First-principles data

- SnPb₃Si₄C₅Ge₃ (Pm, No. 6): PBEsol energy of formation 0.6 eV/atom
- Na₂LiGaAs₂ (Cmce, No. 64): LDA (remark: doubtful: it includes the strain energy of another functional's geometry) energy of formation -0.6 eV/atom
- Sn₂GeTe₅Se, nanosheet: PBEsol energy of formation 0.0 eV/atom
- In₂Al₈P₅Sb₅ (Cm, No. 8): PBE energy of formation -0.3 eV/atom
- Cs2SiSe3 (C2/m): PBE (remark: doubtful: it includes the strain energy of another functional's geometry) energy of formation -1.0 eV/atom
- Y₄Hf₃SnO₁₄ (R3̄m, No. 166): TPSS energy of formation -3.4 eV/atom
- RbAuS (Cmcm, No. 63): SevenNet-l3i5 (machine-learned potential) energy of formation -0.8 eV/atom
- ZrTiSi2Ge2 (P2): PET-OMat-S (machine-learned potential) energy of formation -0.5 eV/atom
- Zr2Sn2Se5S3, sheet: PBEsol energy of formation -0.8 eV/atom
- Ba₃Sc₂O₆ (I4/mmm, No. 139): SevenNet-l3i5 (machine-learned potential) energy of formation -3.0 eV/atom
- GeSb₂Se₂Te₂ (R3̄m, No. 166): PBEsol energy of formation -0.1 eV/atom
- Ti₂NbMoSi₈ (C222, No. 21): PBEsol (remark: doubtful: it includes the strain energy of another functional's geometry) energy of formation -0.6 eV/atom
- pyrite-type iron diselenide: r2SCAN (remark: doubtful: it includes the strain energy of another functional's geometry) energy of formation -0.3 eV/atom; vs experiment: FeSe2 (Pnnm): formation enthalpy = -108.7 kJ/mol, or -0.3755 eV/atom (powder, 298.15 K, assessed thermochemical data)
- high tridymite (silica): LDA (remark: doubtful: it includes the strain energy of another functional's geometry) energy of formation -3.1 eV/atom; vs experiment: SiO2 (phase not stated): formation enthalpy = -910.9 kJ/mol (298.15 K, solid)
- BaCaMg₈Y₂ (P3m1, No. 156): PW91 (remark: doubtful: it includes the strain energy of another functional's geometry) energy of formation -0.1 eV/atom
- α-silicon nitride (P31c, No. 159): PBEsol+D3(BJ) (remark: doubtful: it includes the strain energy of another functional's geometry) energy of formation -1.2 eV/atom; vs experiment: formation enthalpy = -828.7 kJ/mol (powder, 298.15 K, fluorine combustion calorimetry)